Calculated properties

barium copper molybdenum oxide Ba$_{4}$Cu$_{3}$MoO$_{12}$ (space group No. 12) by DFT (r2SCAN) -> net moment 0.0 μB per atom
Ca4CdSb4 (space group Cmce) by hybrid DFT (HSE06) -> calculated band gap 0.1 eV
barium calcium iridium hydride BaCaIrH$_{5}$ (space group No. 129) by evGW0 -> calculated band gap 1.1 eV
Be3H4F2 (space group P1) by DFT (r2SCAN) -> volume 10 Å³ per atom
ClO$_{4}$ReSr (space group No. 31) by DFT (r2SCAN) -> net moment 0.0 μB per atom
potassium rhodium arsenide KRh$_{2}$As$_{2}$ (space group No. 139) by DFT (r2SCAN) -> shear modulus 32 GPa, Young's modulus 80 GPa
barium calcium iron oxide BaCaFe$_{4}$O$_{7}$ (space group No. 9) by r2SCAN+U -> net moment 0.0 μB per atom
disodium cyanamide (space group No. 12) by DD-RSH-CAM -> calculated band gap 6.5 eV
lithium vanadium sulfide Li$_{3}$VS$_{4}$ (space group No. 121) by DFT (r2SCAN) -> energy of formation -1.2 eV per atom
Ba4Bi2O (space group I4/mmm) by r2SCAN+rVV10 -> density 6.33 g/cm³, energy above competing phases -60 meV/atom, cohesive energy 4.13 eV/atom
chromium(II) iodide (space group No. 141) by r2SCAN+rVV10 -> density 5.09 g/cm³, energy above competing phases -19 meV/atom, cohesive energy 2.81 eV/atom [measured: CrI2 (phase not stated): density = 5.1 g/cm³ (298 K), cohesive energy = 2.65 eV per atom (heats of formation)]
rutile SnO2 (space group P42/mnm) by r2SCAN+rVV10 -> volume 12 Å³ per atom [measured: volume = 11.92 Å³/atom (diffraction)]
K$_{2}$O$_{3}$Se (space group No. 173) by DFT-PBE -> volume 20 Å³ per atom
Rb2VF5 (space group P4/mmm) by r2SCAN+U -> net moment 0.0 μB per atom
rubidium potassium telluride RbKTe (space group No. 194) by DFT (r2SCAN) -> net moment 0.0 μB per atom
Ca5CdSn3 (space group R-3m) by DFT-PBEsol -> energy of formation -0.6 eV per atom